Compound, Space group, System, experimental value, Functional, Average volume per atom [Å^3/atom]
Cs2Mo6Te3S3, #189, -, -, r2SCAN+rVV10, 26
Heusler LuNi2Sn, Fm-3m, -, volume = 15.97 Å³/atom (diffraction), PBE, 16
NaPtAs, #129, -, -, r2SCAN, 21
Ba2ZrSnO6, #225, no spin, -, r2SCAN, 14
nitrosyl chloride (NOCl), #62, -, -, r2SCAN+rVV10, 19
KMoO3, #221, -, -, rev-vdW-DF2, 12
CsCr5Te4S4, #12, -, -, PBE, 23
BaSrRu2O6, #51, -, -, r2SCAN, 13
KSnAs, #186, -, volume = 31.13 Å³/atom (diffraction), PBE, 33
pentalithium aluminate (Li5AlO4), #115, -, Li5AlO4 (Pmmn): volume = 9.35 Å³/atom (diffraction), PBEsol, 9
NaCuTe, #129, -, volume = 22.73 Å³/atom (diffraction), r2SCAN+rVV10, 22
Li2SiP2, I-42d, -, -, HSE06, 17
betaII-lithium zinc silicate, -, -, -, HSE06, 10
YNi2Al5, #71, -, -, PBE, 16
Cs2LiPdCl6, #123, -, -, r2SCAN+rVV10, 26
osmium dioxide (OsO2), #136, -, volume = 10.75 Å³/atom (diffraction), r2SCAN, 11
GeSi2O6, #15, -, -, r2SCAN, 13
RbScTe2, #164, -, -, r2SCAN+rVV10, 34
CuNi2O3, #12, -, -, r2SCAN+U, 9
NiPtCl6, R-3, -, -, r2SCAN+rVV10, 20
VBO4, I-4, -, -, PBEsol, 15
magnesium sulfide (MgS), #216, -, MgS (Fm-3m): volume = 17.61 Å³/atom (diffraction), r2SCAN+rVV10, 22
RbY2CuSe4, #63, -, -, r2SCAN, 26
ZnCr2O2Cl4, #12, -, -, r2SCAN+rVV10, 19
Lu2B4O9, #2, -, -, HSE06, 9
La2ZrTiSb2, #115, -, -, r2SCAN, 27
Tl2Fe3Mo2O11, #5, -, -, r2SCAN, 18
Y3CHSe2, P63/mmc, -, -, r2SCAN, 19
Li3BiN2, #164, -, -, r2SCAN, 11
Fe3Co3Ge2, #115, -, -, r2SCAN+rVV10, 11
LaTe2, Pnma, -, LaTe2 (P4/nmm): volume = 31.74 Å³/atom (diffraction), PBE, 32
BaPbZr2O6, P4/mmm, -, -, r2SCAN, 15